In2Sc3GaN6 in Pm by HSE06 hybrid DFT => computed minimum vertical band gap 2.631 eV, direction-averaged hole mass m_h (harmonic mean) 0.471 m_e
Ni3 Sb1 Sn2 in No. 123 by DFT-LDA (remark: doubtful: it includes the strain energy of another functional's geometry) => enthalpy of formation 0.04 eV/atom
β′-TaRu, external pressure of 12 GPa by PBEsol+DMFT => largest long-lived d-shell local moment in the paramagnetic state 0.088 Bohr magnetons, maximum instantaneous local moment of a d shell 1.491 Bohr magnetons, mass enhancement m*/m 1.072
Al2 Ga3 P4 Sb1 in No. 44, ε_biax = +4.5% in the (001) plane by OFR2 => computed bandgap energy 0.75 eV
I2 O1 Se1 in No. 14, external pressure of 1 GPa by r2SCAN-L => direction-averaged hole mass m_h (harmonic mean) 1.251 m_e
O7 Pr2 Sc2 Sr1 in No. 139 by r2SCAN meta-GGA => maximum atom-resolved spin moment 1.820 Bohr magnetons
Cu4 Ge2 Pd5 Sb1 in No. 156 by PET-OMat-S (machine-learned potential) => atomic volume 15.0 Å^3/atom
Fe1 Li2 O4 in No. 63 by PET-OMat-S (machine-learned potential) (remark: not the ground state; without LO-TO splitting) => highest optical phonon frequency at Γ 845 cm-1
Fe2 Ni1 Sn3 in No. 65 by DFT (PBEsol) => density of electronic states g(E) within roughly 0.2 eV on either side of the Fermi level 0.646 states/eV per atom, spin polarisation near the Fermi level -8.92 %, Hill shear modulus 62.94 GPa, Hill Young's modulus E_H 162.2 GPa, maximum atom-resolved spin moment 1.540 Bohr magnetons, ν_VRH 0.289
Fe4 Ir1 Ti1 in No. 216, up-up-down-down antiferromagnetic order by r2SCAN+SOC => net magnetization 0.00 μB/atom
CdGePAs in P1 by r2SCAN meta-GGA => conduction-band effective mass 0.06 m_e
Ag5 As2 Cu1 S8 in No. 5 by HSE06 hybrid DFT => computed minimum vertical band gap 1.622 eV
Cr2Ru in Fd-3m, at 3 GPa by SCAN => computed bandgap energy 0.00 eV
C3 Hf1 Si1 Ti3 in No. 160, uniaxially strained by -0.5% along [0001] by r2SCAN meta-GGA => average Poisson strain 0.097 %
Ba1 Hf1 Pd2 Sb2 in No. 164 by DFT (PBEsol) => atomic volume 23.9 Å^3/atom
C8H8Br4 in No. 14 by r2SCAN+D3(BJ) (remark: doubtful) => conduction-band effective mass 2.38 m_e
α-CF4 in No. 15, external pressure of 4 GPa by PBEsol+D3(BJ) => conduction-band effective mass 0.86 m_e
L12 LuGa3 by HSE06 hybrid DFT => density of electronic states g(E) within roughly 0.4 eV on either side of the Fermi level 0.364 states/eV per atom
α-cristobalite GeO2 in P41212, +0.8% biaxial strain in the (100) plane by HSE06 hybrid DFT => computed minimum vertical band gap 5.546 eV, direction-averaged hole mass m_h (harmonic mean) 2.786 m_e, elastic strain energy 0.235 meV per atom, half-trace of the in-plane stress tensor (compression negative) 0.379 GPa; vs lab value: unstrained GeO2 (rutile, P42/mnm): band gap = 4.68 eV
F1 O2 Pd1 in No. 20, +3% biaxial strain parallel to (010), zero out-of-plane strain by PBEsol+DMFT => largest long-lived d-shell local moment in the paramagnetic state 0.766 Bohr magnetons, maximum instantaneous local moment of a d shell 1.288 Bohr magnetons
Al1 Po2 Tl1 in No. 140 by r2SCAN meta-GGA => direction-averaged hole mass m_h (harmonic mean) 0.496 m_e, 50th-percentile optical transition energy 3.376 eV
MoCoGe in Pnma, at 4 GPa by r2SCAN meta-GGA => atomic volume 13.0 Å^3/atom
NiCdF6 in R-3 by DFT (PBEsol) => computed bandgap energy 1.32 eV
C1 Ga1 Nb1 Zr1 in No. 187, P-6m2 site ordering, fraction of unlike pairs = 0% by DFT (PBEsol) => enthalpy of formation -0.69 eV/atom
BaSr3O4 in Pm-3m by HSE06 hybrid DFT => computed bandgap energy 3.92 eV
N2 Sr1 Zr1 in No. 122, external pressure of 6 GPa by DFT (PBEsol) => atomic volume 16.1 Å^3/atom
As1 Lu4 Te3 in No. 65 by r2SCAN meta-GGA => enthalpy of formation -1.43 eV/atom
Al1 Co1 U1 in No. 189, ε_biax = +1.5% in the (0001) plane by r2SCAN meta-GGA (remark: doubtful) => computed bandgap energy 0.00 eV; vs lab value: unstrained Al1 Co1 U1 (P-62m): band gap = 0 eV (a metal, no gap)
Cu1 V7 in No. 139 by PET-OMat-S (machine-learned potential) => enthalpy of formation 0.05 eV/atom
HfTi2PdNi3P4 in Pm, -2% biaxial strain in the (001) plane by PET-MAD-S 1.6 (machine-learned potential) => elastic strain energy 10.35 meV per atom, half-trace of the in-plane stress tensor (compression negative) -6.057 GPa
Cu1 Ga4 Ir3 La2 in No. 115, ε_biax = +2% in the (110) plane by PET-OMAD-S (machine-learned potential) => elastic strain energy 2.541 meV per atom, half-trace of the in-plane stress tensor (compression negative) 1.281 GPa
Co1 Ni1 Ta1 Ti1 in No. 216 by PET-OMat-S (machine-learned potential) (remark: without LO-TO splitting) => highest optical phonon frequency at Γ 225 cm-1